DFT-HSE06 gives a RhBi4(110) slab (P4/nbm, tetragonal) (13.3 Å film) a computed E_gap of 0.00 eV. Measurements on bulk RhBi4 (hexagonal) find a band gap of 0 eV (a metal, no gap).
DFT (LDA) gives a TiMo4(0001) slab (R-3m, rhombohedral) (18.1 Å film) an E_vac − EF of 3.87 eV.
DFT-PBEsol predicts that PtAuAg10 (Cm) has a formation energy per atom of -0.01 eV/atom.
DFT-PBEsol gives Ti3Ru2 (P4/mmm, tetragonal) a lowest zone-center optical phonon frequency (negative if imaginary) of 67.24 1/cm.
OFR2 gives a neutral Rh vacancy in TaNbMoRh (F-43m) (32-atom cell) an electronic density of states near the Fermi level (within about 0.4 eV) of 0.845 states/eV per atom.
DFT-HSE06 predicts that a LaVO4(100) slab (P4/nbm, tetragonal) (5.7 Å film) has a computed E_gap of 4.92 eV. Experiment gives bulk LaVO4 (monoclinic monazite, P21/c) a band gap of 3.4 eV (powder, 300 K, diffuse reflectance).
DFT-HSE06 gives NbRh2Al (P4/mmm) an electronic density of states near the Fermi level (within about 0.2 eV) of 0.438 states/eV per atom and a mean carrier speed at the Fermi energy of 6.954 10⁵ m/s.
r²SCAN+rVV10 gives LaPdNiSb2 (P4/nmm) an electronic density of states near the Fermi level (within about 0.2 eV) of 0.379 states/eV per atom.
DFT (LDA) predicts that the (010) surface of CsHgBrI2 (P21/m) (10.1 Å film) has a computed E_gap of 2.14 eV.
DFT-r2SCAN gives MgHf2Ir3 (P4/mmm, tetragonal) a formation energy per atom of -0.88 eV/atom.
r²SCAN+D3(BJ)-ATM gives SrScAgSeTe2 (Cmcm, orthorhombic) a computed min. direct gap of 1.020 eV.
DFT (LDA) gives Sc3InS (Pm-3m, cubic) an electronic density of states near the Fermi level (within about 0.4 eV) of 0.628 states/eV per atom.
DFT-PBEsol gives Sc substituting for Zr in Al4Zr2C5 (C2/m) (1 in 6) (remark: doubtful: it relaxed to a cell whose proportions differ from the given one's by over 8%) an electronic density of states near the Fermi level (within about 0.4 eV) of 0.181 states/eV per atom.
DFT-HSE06 gives the Ti_{Nb} defect (next to 8 Mo and 6 Nb) in Nb4Mo5 (P-3m1, trigonal) (1 in 16) an electronic density of states near the Fermi level (within about 0.4 eV) of 0.500 states/eV per atom.
HSEsol gives a Ti5Au2Al(100) slab (I4/mmm, tetragonal) (10.0 Å film) a computed E_gap of 0.00 eV.
DFT-r2SCAN gives a (101)-oriented slab of RuCo4Al5 (about 11 Å thick ({510} on the underlying cubic axes), with Cu for the outermost Al) (remark: doubtful) an E_vac − EF of 4.37 eV.